Relaxed structures from a DFT study of interstitial Ag in SrBi2Ta2O9 (Cmc21)

They can include metastable forms and reference structures, such as a clean host or a free molecule. Learned potentials proposed many of the starting structures, and made any amorphous part.

A periodic cell (AgBi36O162Sr18Ta36, charge +1), relaxed in r2SCAN:
253
Lattice="12.5713 8.3291 0 12.5713 -8.3291 0 0 0 -16.6749" pbc="T T T"
Bi 17.569 -1.261 -16.302
Bi 7.534 -1.225 -16.307
Bi 5.027 1.553 -16.314
Bi 7.542 4.33 -16.312
Bi 20.096 1.46 -16.191
Bi 17.551 4.325 -16.233
O 10.447 -2.699 -15.524
O 14.663 -2.698 -15.525
O 2.112 0.079 -15.522
O 23.025 0.079 -15.522
O 10.445 2.855 -15.523
O 14.703 2.851 -15.521
O 10.878 -5.503 -15.392
O 14.247 -5.5 -15.405
O 10.865 0.053 -15.398
O 14.249 0.053 -15.393
O 10.873 5.602 -15.398
O 14.271 5.598 -15.396
O 6.3 -2.704 -15.09
O 18.84 -2.707 -15.108
O 18.829 0.046 -15.08
O 6.265 0.084 -15.124
O 18.827 2.834 -15.051
O 6.301 2.854 -15.119
O 12.568 -7.192 -14.079
O 12.557 -1.635 -14.078
O 8.611 -1.008 -14.113
O 16.506 -1.019 -14.109
O 21.187 1.733 -14.094
O 3.946 1.774 -14.125
O 12.571 3.908 -14.09
O 8.618 4.55 -14.1
O 16.514 4.541 -14.088
Ta 10.481 -6.935 -14.007
Ta 14.67 -6.931 -14.017
Sr 12.57 -4.153 -13.975
Ta 10.459 -1.375 -14.007
Ta 14.658 -1.375 -14.009
Sr 12.559 1.391 -13.983
Ta 10.465 4.175 -14.015
Ta 14.654 4.171 -14.005
Sr 12.574 6.946 -13.994
Bi 7.533 -4.344 -13.526
Bi 17.6 -4.345 -13.544
Bi 5.02 -1.562 -13.532
Bi 20.104 -1.571 -13.527
Bi 7.533 1.211 -13.539
Bi 17.573 1.209 -13.493
O 10.445 -2.861 -12.743
O 14.679 -2.86 -12.746
O 2.116 -0.081 -12.746
O 23.035 -0.09 -12.742
O 10.454 2.694 -12.744
O 14.682 2.687 -12.74
O 10.869 -5.61 -12.622
O 14.273 -5.607 -12.628
O 10.86 -0.056 -12.618
O 14.26 -0.059 -12.617
O 10.883 5.491 -12.622
O 14.256 5.491 -12.621
O 6.293 -2.877 -12.343
O 18.836 -2.87 -12.332
O 6.262 -0.098 -12.35
O 18.868 -0.092 -12.315
O 6.294 2.683 -12.34
O 18.832 2.682 -12.312
O 3.947 -1.792 -11.354
O 8.617 -4.563 -11.318
O 16.528 -4.544 -11.334
O 12.572 -3.923 -11.306
O 21.196 -1.795 -11.337
O 8.611 1.013 -11.331
O 16.512 0.994 -11.322
O 12.565 1.627 -11.303
O 12.574 7.181 -11.301
Sr 12.583 -6.956 -11.221
Ta 10.462 -4.18 -11.233
Ta 14.677 -4.176 -11.242
Sr 12.56 -1.399 -11.21
Ta 10.458 1.379 -11.233
Ta 14.659 1.372 -11.229
Sr 12.569 4.148 -11.205
Ta 10.478 6.915 -11.242
Ta 14.673 6.923 -11.236
Bi 7.532 -1.218 -10.767
Bi 4.995 1.566 -10.785
Bi 20.104 1.551 -10.756
Bi 17.591 4.327 -10.784
Bi 7.549 4.354 -10.771
Bi 17.591 -1.214 -10.74
O 10.455 -2.701 -9.962
O 14.676 -2.706 -9.958
O 2.156 0.068 -9.97
O 23.028 0.069 -9.97
O 14.68 2.85 -9.96
O 10.449 2.855 -9.962
O 10.889 -5.504 -9.853
O 14.279 -5.507 -9.86
O 14.262 0.05 -9.841
O 10.866 0.054 -9.843
O 10.874 5.603 -9.844
O 14.27 5.602 -9.845
O 6.28 -2.683 -9.597
O 18.84 -2.7 -9.555
O 6.264 0.117 -9.599
O 18.818 2.845 -9.562
O 6.293 2.856 -9.562
O 18.868 0.08 -9.537
O 12.6 -7.215 -8.579
O 8.605 -1.005 -8.569
O 16.516 -1.014 -8.554
O 3.953 1.789 -8.585
O 21.224 1.776 -8.56
O 8.614 4.545 -8.559
O 16.514 4.556 -8.559
Ta 10.492 -6.945 -8.483
Sr 12.614 -4.141 -8.498
O 12.566 -1.622 -8.519
Ta 10.446 -1.366 -8.464
Ta 14.662 -1.369 -8.453
Ta 2.108 1.396 -8.464
O 12.568 3.923 -8.527
Ta 10.465 4.182 -8.455
Ta 14.664 4.175 -8.454
Sr 12.563 1.398 -8.435
Sr 12.577 6.938 -8.435
Bi 7.469 1.32 -8.107
Bi 7.536 -4.352 -8.027
Bi 17.592 -4.293 -8.009
Bi 4.997 -1.614 -8.002
Bi 20.109 -1.55 -7.972
Bi 17.593 1.223 -7.976
O 10.461 -2.853 -7.185
O 14.684 -2.854 -7.183
O 2.105 -0.073 -7.178
O 23.052 -0.068 -7.181
O 10.457 2.703 -7.186
O 14.684 2.696 -7.181
O 11.015 -5.625 -7.106
O 14.291 -5.603 -7.069
O 10.842 -0.053 -7.06
O 14.268 -0.049 -7.062
O 10.864 5.502 -7.066
O 14.261 5.496 -7.066
O 6.193 0.015 -6.866
O 6.301 -2.88 -6.818
O 18.822 -2.836 -6.78
O 18.864 -0.081 -6.758
O 6.291 2.738 -6.813
O 18.851 2.671 -6.798
O 8.742 -4.744 -5.996
O 16.547 -4.492 -5.769
Ta 10.608 -4.232 -5.759
O 12.59 -3.922 -5.777
O 3.941 -1.778 -5.825
O 21.189 -1.751 -5.79
O 16.518 1.004 -5.769
O 8.603 1.072 -5.753
O 12.559 1.633 -5.756
Sr 12.615 -6.995 -5.656
Ta 14.695 -4.174 -5.683
Sr 12.566 -1.377 -5.665
Ta 10.485 1.391 -5.679
Ta 14.678 1.377 -5.673
Ta 10.467 6.931 -5.676
Ta 14.675 6.923 -5.677
O 12.572 7.166 -5.742
Sr 12.569 4.165 -5.649
Bi 7.48 -0.886 -5.352
Bi 17.585 -1.232 -5.202
Bi 20.054 1.528 -5.213
Bi 4.964 1.661 -5.198
Bi 7.532 4.353 -5.204
Bi 17.59 4.352 -5.177
Ag 8.298 -3.35 -4.373
O 10.539 -2.722 -4.417
O 14.663 -2.701 -4.405
O 2.123 0.074 -4.402
O 23.028 0.078 -4.401
O 10.473 2.86 -4.404
O 14.676 2.851 -4.4
O 10.875 -5.512 -4.295
O 14.27 -5.495 -4.3
O 10.879 0.057 -4.293
O 14.256 0.053 -4.284
O 10.863 5.609 -4.284
O 14.281 5.602 -4.285
O 6.218 -2.556 -4.07
O 18.839 -2.667 -3.998
O 18.839 0.067 -3.979
O 6.234 0.216 -4.016
O 6.268 2.935 -4.017
O 18.855 2.88 -4.01
O 12.585 -7.183 -2.967
O 12.564 -1.635 -2.953
O 16.501 -1.002 -2.977
O 8.643 -0.938 -3.018
O 3.936 1.813 -3.018
O 12.573 3.932 -2.961
O 8.616 4.541 -3.006
O 16.52 4.548 -2.992
Ta 14.665 -6.931 -2.891
Sr 12.567 -4.159 -2.871
Ta 10.472 -1.361 -2.889
Ta 14.644 -1.377 -2.892
Sr 12.57 1.411 -2.873
Ta 23.037 1.391 -2.894
O 21.186 1.731 -2.899
Ta 10.462 4.181 -2.894
Ta 14.671 4.174 -2.891
Sr 12.573 6.941 -2.871
Bi 17.597 -4.319 -2.416
Bi 5.032 -1.601 -2.4
Bi 20.102 -1.561 -2.41
Bi 17.544 1.133 -2.401
Bi 7.544 1.226 -2.397
Bi 7.538 -4.53 -2.098
O 10.399 -2.863 -1.629
O 14.67 -2.861 -1.622
O 2.133 -0.077 -1.619
O 23.067 -0.085 -1.622
O 10.454 2.691 -1.629
O 14.69 2.691 -1.621
O 10.869 -5.601 -1.509
O 14.262 -5.604 -1.5
O 10.884 -0.061 -1.503
O 14.247 -0.056 -1.505
O 10.865 5.495 -1.5
O 14.277 5.499 -1.503
O 6.276 -2.91 -1.169
O 18.852 -2.887 -1.213
O 6.289 -0.113 -1.232
O 18.833 -0.15 -1.206
O 6.281 2.683 -1.22
O 18.756 2.57 -1.079
O 16.518 -4.539 -0.188
O 12.539 -3.915 -0.193
O 3.949 -1.797 -0.172
O 21.191 -1.761 -0.206
O 16.495 0.938 -0.216
O 8.621 0.997 -0.222
O 12.567 1.633 -0.181
O 12.577 7.171 -0.177
Sr 12.566 -6.967 -0.096
O 8.622 -4.603 -0.135
Ta 10.506 -4.176 -0.105
Ta 14.678 -4.183 -0.113
Sr 12.568 -1.39 -0.08
Ta 10.467 1.377 -0.114
Ta 14.661 1.371 -0.112
Sr 12.571 4.157 -0.097
Ta 10.469 6.925 -0.114
Ta 14.676 6.922 -0.111

A periodic cell (AgBi36O162Sr18Ta36, charge +3), relaxed in r2SCAN:
253
Lattice="12.5713 8.3291 0 12.5713 -8.3291 0 0 0 -16.6749" pbc="T T T"
Bi 7.562 -1.216 -16.295
Bi 5.009 1.567 -16.295
Bi 7.568 4.297 -16.304
Bi 17.6 4.329 -16.294
Bi 17.593 -1.325 -16.175
Bi 20.133 1.513 -16.218
O 10.422 -2.707 -15.52
O 14.671 -2.696 -15.522
O 2.141 0.094 -15.508
O 22.996 0.06 -15.515
O 14.694 2.839 -15.5
O 10.468 2.85 -15.515
O 10.807 -5.51 -15.404
O 14.252 -5.5 -15.392
O 10.866 0.045 -15.404
O 14.254 0.038 -15.384
O 10.886 5.596 -15.392
O 14.288 5.608 -15.398
O 6.314 -2.687 -15.134
O 18.882 -2.727 -15.075
O 6.274 0.091 -15.127
O 6.292 2.852 -15.1
O 18.842 2.857 -15.084
O 18.867 0.061 -15.049
O 12.555 -7.19 -14.103
O 12.556 -1.643 -14.074
O 16.52 -1.051 -14.087
O 8.609 -1.003 -14.125
O 21.177 1.734 -14.062
O 3.939 1.79 -14.088
O 12.588 3.923 -14.074
O 8.627 4.535 -14.093
O 16.535 4.547 -14.119
Ta 14.665 -6.92 -14.005
Sr 12.538 -4.163 -14.001
Ta 10.462 -1.379 -14.012
Ta 14.651 -1.386 -14.002
Sr 12.565 1.398 -13.974
Ta 23.041 1.387 -14.002
Ta 10.473 4.179 -14.002
Ta 14.684 4.178 -14
Sr 12.574 6.941 -13.978
Bi 5.043 -1.552 -13.553
Bi 7.544 1.232 -13.556
Bi 7.552 -4.336 -13.537
Bi 17.61 -4.329 -13.535
Bi 20.145 -1.568 -13.487
Bi 17.605 1.215 -13.508
O 10.437 -2.855 -12.736
O 14.67 -2.875 -12.744
O 2.101 -0.071 -12.734
O 23.036 -0.088 -12.727
O 10.469 2.697 -12.735
O 14.707 2.704 -12.719
O 10.865 -5.611 -12.62
O 14.229 -5.614 -12.617
O 10.855 -0.055 -12.623
O 14.274 -0.059 -12.614
O 10.876 5.495 -12.613
O 14.287 5.502 -12.615
O 6.314 -2.868 -12.379
O 6.289 -0.087 -12.354
O 18.847 -2.863 -12.311
O 18.894 -0.079 -12.3
O 6.31 2.696 -12.336
O 18.85 2.69 -12.334
O 8.613 -4.558 -11.323
O 16.508 -4.591 -11.342
Ta 14.652 -4.206 -11.26
O 12.563 -3.926 -11.293
O 3.965 -1.756 -11.332
O 21.195 -1.782 -11.316
O 8.616 1.02 -11.328
O 16.53 0.996 -11.306
O 12.575 1.631 -11.293
O 12.575 7.168 -11.281
Sr 12.555 -6.965 -11.201
Ta 10.466 -4.18 -11.229
Ta 2.112 -1.396 -11.231
Sr 12.555 -1.399 -11.218
Ta 10.469 1.382 -11.237
Ta 14.681 1.371 -11.226
Sr 12.589 4.158 -11.204
Ta 10.48 6.921 -11.223
Bi 7.611 -1.187 -10.834
Bi 17.606 -1.217 -10.754
Bi 5.021 1.616 -10.802
Bi 20.134 1.561 -10.81
Bi 17.613 4.368 -10.789
Bi 7.557 4.356 -10.74
O 10.449 -2.702 -9.952
O 14.697 -2.713 -9.986
O 2.118 0.073 -9.951
O 10.881 0.05 -9.857
O 23.017 0.065 -9.948
O 10.46 2.843 -9.937
O 14.682 2.833 -9.929
O 10.859 -5.505 -9.843
O 14.266 -5.502 -9.841
O 14.272 0.042 -9.841
O 10.876 5.596 -9.836
O 14.304 5.597 -9.835
O 6.317 -2.625 -9.662
O 6.324 0.112 -9.591
O 18.842 2.844 -9.584
O 6.294 2.868 -9.55
O 18.849 -2.681 -9.537
O 18.885 0.103 -9.545
O 8.639 -0.951 -8.582
O 16.523 -1.032 -8.579
O 12.558 -7.179 -8.534
Ta 10.483 -6.935 -8.45
Ta 14.675 -6.915 -8.459
O 12.579 -1.623 -8.523
Ta 10.468 -1.362 -8.46
Ta 14.69 -1.436 -8.52
Sr 12.549 1.417 -8.511
O 3.957 1.76 -8.545
O 21.197 1.792 -8.542
O 12.578 3.943 -8.495
Ta 10.478 4.189 -8.451
Ta 14.716 4.188 -8.452
O 16.56 4.532 -8.537
O 8.622 4.562 -8.52
Sr 12.552 -4.159 -8.429
Sr 12.585 6.948 -8.437
Bi 5.147 -1.331 -8.228
Bi 17.677 1.293 -8.089
Bi 7.659 -4.385 -8.049
Bi 17.583 -4.311 -7.973
Bi 20.104 -1.551 -7.967
Bi 7.562 1.312 -8.021
O 14.677 -2.861 -7.191
O 10.468 -2.828 -7.172
O 2.076 -0.062 -7.177
O 23.042 -0.073 -7.16
O 10.489 2.715 -7.16
O 14.704 2.701 -7.151
O 10.866 -5.599 -7.069
O 14.266 -5.606 -7.068
O 14.306 -0.079 -7.075
O 10.884 -0.019 -7.062
O 10.864 5.518 -7.056
O 6.455 -2.654 -6.99
O 14.316 5.497 -7.044
O 18.872 2.737 -6.866
O 18.811 -2.82 -6.754
O 6.282 0.025 -6.839
O 6.326 2.767 -6.77
O 18.86 -0.018 -6.75
O 8.598 -4.521 -5.858
O 16.521 -4.537 -5.793
O 21.174 -1.746 -5.766
O 3.984 -1.628 -5.81
O 8.592 1.101 -5.754
Ta 14.517 1.281 -5.773
Ta 10.443 -4.184 -5.679
Ta 14.666 -4.186 -5.677
O 12.561 -3.952 -5.736
Sr 12.529 -1.466 -5.67
Ta 2.075 -1.365 -5.685
Ta 23.012 -1.402 -5.669
Ta 10.435 1.385 -5.676
O 12.602 1.666 -5.718
Sr 12.557 4.202 -5.695
O 12.594 7.152 -5.715
Sr 12.556 -6.941 -5.645
O 16.528 1.125 -5.563
Bi 17.675 4.82 -5.618
Bi 7.619 -1.105 -5.207
Bi 20.021 1.496 -5.245
Bi 5.017 1.574 -5.207
Bi 7.497 4.306 -5.236
Bi 17.627 -1.249 -5.147
O 10.445 -2.701 -4.407
O 14.673 -2.711 -4.404
O 2.099 0.073 -4.391
O 23.034 0.064 -4.388
O 10.487 2.849 -4.389
O 14.695 2.772 -4.353
O 10.813 -5.505 -4.286
O 14.284 -5.506 -4.285
O 14.25 0.01 -4.304
O 10.874 0.055 -4.31
O 10.861 5.594 -4.275
O 14.347 5.593 -4.274
Ag 16.691 2.633 -4.223
O 6.318 -2.589 -4.119
O 18.71 2.799 -4.072
O 18.816 -2.736 -3.99
O 18.908 0.011 -3.961
O 6.27 0.122 -4.004
O 6.298 2.863 -3.998
O 12.563 -7.157 -2.971
O 12.553 -1.631 -2.966
O 8.622 -0.973 -3.044
O 3.95 1.744 -3.014
O 21.155 1.745 -2.957
O 12.616 3.889 -3.02
O 16.519 4.288 -3.046
Ta 14.667 -6.924 -2.887
Sr 12.556 -4.178 -2.882
Ta 10.464 -1.383 -2.899
Ta 14.647 -1.401 -2.893
O 16.521 -1.083 -2.946
Sr 12.555 1.36 -2.855
Ta 23.003 1.4 -2.892
Ta 10.438 4.177 -2.892
O 8.605 4.498 -2.935
Sr 12.552 7.005 -2.884
Ta 14.542 4.22 -2.821
Bi 7.506 -4.451 -2.352
Bi 17.594 -4.351 -2.406
Bi 20.15 -1.651 -2.391
Bi 5.106 -1.531 -2.428
Bi 7.535 1.246 -2.422
Bi 17.607 0.959 -2.133
O 14.636 -2.869 -1.618
O 10.436 -2.849 -1.629
O 2.098 -0.081 -1.617
O 23.032 -0.092 -1.62
O 10.508 2.699 -1.618
O 14.662 2.705 -1.586
O 10.858 -5.61 -1.51
O 14.275 -5.607 -1.495
O 10.857 -0.053 -1.508
O 14.281 -0.053 -1.515
O 10.931 5.481 -1.519
O 14.278 5.513 -1.487
O 6.299 -2.907 -1.253
O 6.28 -0.116 -1.252
O 18.862 -2.944 -1.206
O 6.277 2.648 -1.209
O 18.822 2.602 -1.151
O 18.961 -0.232 -1.066
O 8.596 -4.545 -0.308
O 16.515 -4.54 -0.184
O 12.535 -3.939 -0.174
O 21.231 -1.86 -0.237
O 3.955 -1.765 -0.228
O 8.61 1.026 -0.209
O 12.583 1.607 -0.169
O 12.58 7.181 -0.169
Sr 12.55 -6.945 -0.101
Ta 10.464 -4.18 -0.124
Ta 14.667 -4.184 -0.108
Ta 2.121 -1.365 -0.082
Sr 12.56 -1.41 -0.096
O 16.509 0.935 -0.147
Ta 10.457 1.368 -0.108
Ta 14.635 1.365 -0.09
Ta 10.492 6.919 -0.113
Sr 12.557 4.143 -0.031

A periodic cell (AgBi36O162Sr18Ta36, charge +2, atomic moments summing to 0.9 μB), relaxed in r2SCAN:
253
Lattice="12.5713 8.3291 0 12.5713 -8.3291 0 0 0 -16.6749" pbc="T T T"
Bi 17.568 -1.255 -16.307
Bi 7.541 -1.228 -16.315
Bi 5.019 1.556 -16.315
Bi 7.557 4.34 -16.309
Bi 20.114 1.46 -16.187
Bi 17.57 4.311 -16.236
O 10.451 -2.707 -15.516
O 14.677 -2.699 -15.525
O 2.13 0.074 -15.525
O 23.035 0.08 -15.525
O 14.713 2.848 -15.523
O 10.433 2.864 -15.52
O 10.888 -5.508 -15.393
O 14.268 -5.503 -15.407
O 10.862 0.056 -15.404
O 14.255 0.051 -15.395
O 10.882 5.604 -15.4
O 14.303 5.599 -15.404
O 6.302 -2.699 -15.094
O 18.848 -2.701 -15.111
O 18.831 0.05 -15.082
O 6.266 0.088 -15.143
O 18.841 2.837 -15.055
O 6.298 2.864 -15.136
O 12.578 -7.192 -14.08
O 12.559 -1.632 -14.082
O 8.612 -1.007 -14.124
O 16.514 -1.015 -14.103
O 21.192 1.735 -14.096
O 3.957 1.773 -14.13
O 12.578 3.913 -14.101
O 16.526 4.53 -14.077
O 8.626 4.561 -14.101
Ta 10.489 -6.934 -14.009
Ta 14.679 -6.93 -14.018
Sr 12.577 -4.154 -13.979
Ta 10.46 -1.375 -14.009
Ta 14.666 -1.374 -14.008
Sr 12.566 1.39 -13.983
Ta 10.472 4.182 -14.013
Ta 14.666 4.17 -14.008
Sr 12.591 6.946 -14.003
Bi 17.602 -4.33 -13.559
Bi 7.532 1.216 -13.555
Bi 7.537 -4.337 -13.522
Bi 5.02 -1.56 -13.542
Bi 20.102 -1.556 -13.534
Bi 17.573 1.213 -13.492
O 10.444 -2.852 -12.733
O 14.678 -2.858 -12.744
O 2.125 -0.078 -12.743
O 23.037 -0.091 -12.746
O 10.462 2.701 -12.744
O 14.679 2.689 -12.738
O 10.868 -5.609 -12.621
O 14.283 -5.607 -12.629
O 10.859 -0.053 -12.62
O 14.266 -0.059 -12.616
O 10.897 5.492 -12.623
O 14.266 5.495 -12.624
O 6.264 -0.095 -12.373
O 6.288 2.686 -12.358
O 6.294 -2.866 -12.34
O 18.834 -2.86 -12.34
O 18.869 -0.084 -12.315
O 18.827 2.696 -12.305
O 8.615 -4.554 -11.313
O 16.529 -4.539 -11.336
O 12.572 -3.923 -11.3
O 3.953 -1.781 -11.337
O 21.201 -1.804 -11.341
O 8.608 1.017 -11.335
O 16.517 1.001 -11.32
O 12.566 1.622 -11.295
Ta 10.485 6.908 -11.255
O 12.574 7.185 -11.302
Sr 12.586 -6.949 -11.22
Ta 10.462 -4.178 -11.231
Ta 14.677 -4.172 -11.242
Sr 12.558 -1.396 -11.207
Ta 10.458 1.379 -11.236
Ta 14.662 1.372 -11.229
Sr 12.579 4.145 -11.206
Ta 14.675 6.925 -11.235
Bi 7.53 -1.2 -10.784
Bi 4.974 1.583 -10.821
Bi 17.589 4.333 -10.8
Bi 7.55 4.382 -10.791
Bi 17.589 -1.197 -10.739
Bi 20.109 1.569 -10.749
O 14.685 -2.705 -9.953
O 2.129 0.072 -9.962
O 23.015 0.069 -9.981
O 14.688 2.849 -9.959
O 10.452 2.853 -9.962
O 14.27 -5.502 -9.86
O 10.458 -2.709 -9.947
O 10.877 -5.505 -9.847
O 14.266 0.05 -9.841
O 10.85 0.05 -9.841
O 10.876 5.607 -9.845
O 14.273 5.604 -9.847
O 6.289 -2.69 -9.59
O 18.844 -2.687 -9.555
O 6.256 0.136 -9.643
O 6.268 2.874 -9.585
O 18.867 0.097 -9.538
O 18.831 2.88 -9.547
O 3.945 1.805 -8.591
O 21.201 1.768 -8.561
O 8.613 4.541 -8.557
O 16.514 4.568 -8.556
O 12.575 -7.184 -8.542
Ta 14.681 -6.921 -8.465
Sr 12.599 -4.139 -8.498
O 12.569 -1.616 -8.514
Ta 10.435 -1.365 -8.46
Ta 14.663 -1.366 -8.456
O 8.593 -1.013 -8.546
O 16.519 -0.997 -8.54
Ta 23.037 1.362 -8.505
O 12.576 3.924 -8.533
Ta 10.465 4.186 -8.46
Ta 14.66 4.174 -8.456
Sr 12.56 1.395 -8.438
Sr 12.584 6.949 -8.434
Bi 7.437 1.399 -8.189
Bi 4.936 -1.612 -8.052
Bi 7.497 -4.291 -8.034
Bi 17.583 -4.256 -8.017
Bi 20.123 -1.536 -7.972
Bi 17.604 1.231 -7.968
O 10.456 -2.849 -7.168
O 14.675 -2.844 -7.178
O 2.108 -0.062 -7.18
O 23.039 -0.074 -7.189
O 10.474 2.708 -7.186
O 14.68 2.7 -7.177
O 10.896 -5.62 -7.085
O 14.283 -5.588 -7.07
O 10.841 -0.055 -7.056
O 14.271 -0.042 -7.063
O 10.871 5.502 -7.071
O 14.269 5.503 -7.072
O 6.13 0.086 -6.955
O 6.271 -2.827 -6.854
O 18.818 -2.806 -6.78
O 18.888 -0.055 -6.76
O 18.853 2.721 -6.769
O 6.289 2.778 -6.834
O 16.547 -4.467 -5.771
Ta 10.605 -4.25 -5.764
O 12.571 -3.916 -5.767
O 3.956 -1.766 -5.837
O 21.192 -1.76 -5.797
O 16.529 1.018 -5.772
O 8.596 1.099 -5.795
Sr 12.612 -6.995 -5.672
O 8.652 -4.521 -5.729
Ta 14.693 -4.168 -5.683
Sr 12.576 -1.371 -5.687
Ta 10.488 1.399 -5.687
Ta 14.688 1.375 -5.677
O 12.553 1.62 -5.745
Sr 12.578 4.164 -5.654
Ta 10.473 6.927 -5.68
Ta 14.688 6.924 -5.683
O 12.574 7.168 -5.747
Bi 7.445 -0.805 -5.539
Bi 17.619 -1.233 -5.226
Bi 20.075 1.55 -5.179
Bi 4.951 1.676 -5.215
Bi 17.628 4.32 -5.205
Bi 7.544 4.353 -5.212
O 10.552 -2.759 -4.381
O 14.655 -2.699 -4.402
O 2.123 0.076 -4.41
O 23.031 0.072 -4.406
O 14.674 2.847 -4.401
O 10.47 2.854 -4.403
O 10.888 -5.529 -4.306
O 14.272 -5.496 -4.308
O 10.846 0.05 -4.287
O 14.27 0.048 -4.286
O 10.864 5.604 -4.29
O 14.298 5.604 -4.292
Ag 8.428 -3.005 -4.205
O 6.308 -2.65 -4.081
O 6.236 0.195 -4.088
O 18.842 -2.677 -4.004
O 18.87 0.063 -3.991
O 18.823 2.836 -3.976
O 6.287 2.913 -4.019
O 12.586 -7.184 -2.973
O 12.558 -1.64 -2.983
O 8.65 -1.118 -3.028
O 16.522 -1.025 -2.973
O 3.944 1.806 -3.039
O 12.578 3.94 -2.971
O 8.618 4.532 -3.017
O 16.535 4.538 -3.003
Ta 10.487 -6.944 -2.9
Ta 14.674 -6.932 -2.901
Sr 12.579 -4.173 -2.871
Ta 14.676 -1.375 -2.896
Ta 10.559 -1.338 -2.85
Sr 12.586 1.431 -2.885
O 21.192 1.721 -2.926
Ta 10.466 4.18 -2.897
Ta 14.684 4.176 -2.9
Sr 12.581 6.937 -2.881
Bi 17.606 -4.317 -2.429
Bi 5.055 -1.645 -2.398
Bi 20.111 -1.567 -2.415
Bi 17.551 1.126 -2.403
Bi 7.503 1.223 -2.431
Bi 7.535 -4.58 -2.142
O 10.462 -2.853 -1.612
O 14.663 -2.856 -1.626
O 2.134 -0.072 -1.628
O 23.073 -0.087 -1.625
O 10.467 2.694 -1.629
O 14.69 2.691 -1.627
O 10.873 -5.602 -1.518
O 14.276 -5.604 -1.51
O 14.237 -0.06 -1.516
O 10.888 -0.044 -1.499
O 10.866 5.497 -1.504
O 14.283 5.499 -1.513
O 6.283 -0.13 -1.259
O 6.292 2.658 -1.255
O 6.296 -2.937 -1.174
O 18.861 -2.901 -1.218
O 18.839 -0.164 -1.214
O 18.757 2.554 -1.079
O 8.634 -4.609 -0.157
O 16.529 -4.54 -0.21
O 12.559 -3.932 -0.183
O 3.964 -1.787 -0.248
O 21.196 -1.763 -0.205
O 16.492 0.929 -0.226
O 8.624 0.998 -0.243
O 12.566 1.636 -0.178
O 12.59 7.168 -0.183
Sr 12.578 -6.963 -0.101
Ta 10.51 -4.182 -0.105
Ta 14.685 -4.184 -0.117
Sr 12.583 -1.401 -0.058
Ta 10.46 1.399 -0.101
Ta 14.658 1.371 -0.116
Sr 12.584 4.164 -0.103
Ta 10.475 6.925 -0.117
Ta 14.683 6.925 -0.124
